DFT results

formula & space group & case & observed & method & remark & net spin moment [μB per atom] \\
\hline
Al₄NiCuRh₆ & I4/mmm, No. 139 & - & - & hybrid DFT (HSE06) & - & 0.15 \\
CrTiN₂ & P4/mmm, No. 123 & - & - & AM05 & - & 0.62 \\
TiCo2Ga & Fm-3m & +4.5% biaxial strain in the (001) plane, other dimensions held & unstrained TiCo2Ga (L2_1, Fm-3m): saturation moment per atom = 0.205 μB & r2SCAN-L & - & 0.26 \\
NaFeI4 & I-4 & - & - & DFT (r2SCAN) & not the ground state & 0.83 \\
RuLiF₆ & P312, No. 149 & +2.4% equibiaxial strain in (0001), other strain components zero & - & DFT (r2SCAN) & - & 0.38 \\
EuAgTeF & P4/nmm & on the lattice of EuAgSeF & - & PBEsol+SOC & - & 1.74 \\
ULi₃O₄ & I4/mmm, No. 139 & uniaxial [100] strain of +3%, laterally clamped & - & DFT (PBEsol) & - & 0.12 \\
cubic perovskite SrFeO3 & Pm-3m & +3% uniaxial strain along [001] & unstrained SrFeO3 (Pm-3m): saturation moment per atom = 0.7 μB (in a saturating field, 4 K, pulsed-field magnetization along [111]) & WC & - & 0.69 \\
Cu₂RhPt & Fm3̄m, No. 225 & - & - & DFT (LDA) & - & 0.14 \\
Sn₂Eu & P3̄m1, No. 164 & - & - & DFT (r2SCAN) & doubtful: it relaxed to a cell whose proportions differ from the given one's by over 8% & 2.34 \\
Ni₂CoCa₂ & C2/m, No. 12 & - & - & hybrid DFT (HSE06) & not the ground state & 0.00 \\
Ni₅AgPtFe & P4/mmm, No. 123 & - & - & DFT (LDA) & - & 0.75 \\
MnCo₄Fe & P3m1, No. 156 & - & - & AM05 & doubtful & 1.21 \\
Zr6Cr3Ir2Pd & Cmmm & - & - & hybrid DFT (HSE06) & - & 0.33 \\
titanium arsenide (TiAs) & P6̄m2, No. 187 & (0001)-plane biaxial strain: -3% & - & AM05 & - & 0.25 \\
NaTlFe2Te4 & C2 & - & - & optB86b-vdW+U & - & 0.00 \\
RuCaBa₂O₆ & I4/m, No. 87 & - & - & DFT (r2SCAN) & not the ground state; doubtful & 0.20 \\
FeMn₃Hf₂ & R3̄m, No. 166 & +1% [0001] uniaxial strain & - & hybrid DFT (HSE06) & - & 1.82 \\
MgVO3 & Cmcm & -0.8% biaxial strain in the (100) plane & - & DFT (PBEsol) & - & 0.20 \\
K2BaMnBr6 & P-3m1 & - & - & DFT (r2SCAN) & - & 0.50 \\
Co4PdPt3 & I4/mmm & - & - & DFT (LDA) & - & 1.09 \\
TiNiGe & F-43m & on the lattice of TiNiSn & - & DFT (LDA) & - & 0.00 \\
PtNi₂ & P3̄m1, No. 164 & - & - & DFT (PBEsol) & - & 0.55 \\
InCoO₄ & P2₁/c, No. 14 & lattice parameters set to IrInO₄ values & - & hybrid DFT (HSE06) & - & 0.33 \\
magnetite (ferroferric oxide) & Fd3̄m, No. 227 & pressurized to 20 GPa & Fe3O4 (inverse spinel, Fd-3m) at ambient pressure: saturation moment per atom = 0.586 μB (low temperature) & r2SCAN+rVV10 & doubtful: the run may have ended in a false, metastable or unconverged electronic or spin state & 2.00 \\
Cu₄NiCo & P2/m, No. 10 & - & - & DFT (LDA) & - & 0.26 \\
MoNa₂Br₆ & R3̄, No. 148 & -3% [112̄0] uniaxial strain & - & HISS & - & 0.22 \\
EuCoGe3 & I4mm & - & - & N12 & - & 1.34 \\
AlNbMn & P6₃/mmc, No. 194 & lattice parameters set to TiNbAl values & - & HSEsol & - & 0.92 \\
LaCrSi2 & Cmcm & - & - & HSE12s & not the ground state & 1.12 \\
CuAl₂Co & P4/mmm, No. 123 & - & - & optB86b-vdW & - & 0.10 \\
MnCaF₆ & R3̄, No. 148 & -3% [0001] uniaxial strain & - & DFT (LDA) & - & 0.38 \\